DFT results

Formula, Symmetry, System, Theory, Result, experimental value
C₃H₃S₂I, "P1̄, triclinic", -, r2SCAN+D4, density 2.46 g/cm³, -
InCl, "R3, rhombohedral", -, DD-RSH-CAM with spin-orbit coupling, computed band gap 2.1 eV, -
PdCl₃, "R3̄, rhombohedral", -, HSE, computed band gap 1.6 eV, -
Bi2SeS2, Pnma, -, HSE, computed least direct gap 1.90 eV, -
Y₂AlGe₂, "Immm, orthorhombic", -, "a learned potential, on slabs that it relaxed and DFT didn't", "mean surface energy of the equilibrium shape, from slabs that a learned potential relaxed and DFT didn't 1.30 J/m²; share of the equilibrium shape on its main form of face, from slabs that a learned potential relaxed and DFT didn't 32 %; flatness of the equilibrium shape, from slabs that a learned potential relaxed and DFT didn't 1.14; elongation of the equilibrium shape, from slabs that a learned potential relaxed and DFT didn't 1.19; sphericity of the equilibrium shape, from slabs that a learned potential relaxed and DFT didn't 0.95", -
RbEuAs₂O₇, "R3m, rhombohedral", -, r²SCAN, energy of formation -2.0 eV per atom, -
EuCuSi, Pnma, -, r²SCAN, energy of formation -0.5 eV per atom, -
Ta₃I₄Cl₃, "Pa3̄, cubic", -, rev-vdW-DF2, density 6.65 g/cm³, -
Hg₃Al₂Br₈, "P1̄, triclinic", -, r2SCAN+D4, energy of formation -0.9 eV per atom, -
Cr₂Be₃Si, "P6₃/mmc, hexagonal", no spin, r²SCAN, volume 9 Å³ per atom, -
TlInS₂-II, -, -, r2SCANh, volume 24 Å³ per atom, volume = 23.39 Å³/atom (diffraction)
FePO₄, "C222₁, orthorhombic", -, r2SCAN+U, largest atomic moment 3.86 μB; magnetisation 0.00 T; lead of parallel spins over the best other order -16.4 meV per magnetic atom, "FePO4 (Pnma): ordered moment = 4.15 μB (for Fe, at 2 K, by neutron diffraction, on a powder)"
rutile MnF₂, "P4₂/mnm, tetragonal", -, "r2SCAN+U fit to orders, Monte Carlo", Néel temperature by the fit to orders 58 K, Néel temperature = 68 K (rutile)
SrMnRuGe₂, "P4/nmm, tetragonal", -, r²SCAN, density 6.55 g/cm³; energy above competing phases 7 meV/atom; cohesive energy 4.34 eV/atom; states at Fermi level 0.41 per eV per atom, -
Na₂MnCl₄, "Pbam, orthorhombic", -, r2SCAN+U, computed least direct gap 4.45 eV, -
Ta₈PdSe, "P4/nmm, tetragonal", -, GGA-PBE, net moment 0.0 μB per atom, -
Li2MgCdBi2, P-4m2, -, r2SCAN+rVV10, density 6.05 g/cm³; energy above competing phases 5 meV/atom; cohesive energy 2.33 eV/atom, -
Zn₂(NH₃)H(BH₄)₂(NH₂), "P1, triclinic", -, GGA-PBE, density 1.33 g/cm³; energy above competing phases 79 meV/atom; cohesive energy 3.02 eV/atom, -
PrFe₂Si₂, "I4/mmm, tetragonal", -, GGA-PBE, shear modulus 80 GPa; Young's modulus 196 GPa, -
Hf₃GeO₈, "P4̄3m, cubic", -, HSE, net moment 0.0 μB per atom, -
NaInSnSe₄, "I4̄, tetragonal", -, r2SCAN+rVV10, net moment 0.0 μB per atom, -
K2LiScP2, P-4m2, -, HSEsol, volume 24 Å³ per atom, -
Cs₂AgSb, "Cmcm, orthorhombic", -, HSE, computed band gap 1.8 eV, -
LiLuGeO₄, "I4̄, tetragonal", -, r²SCAN, net moment 0.0 μB per atom, -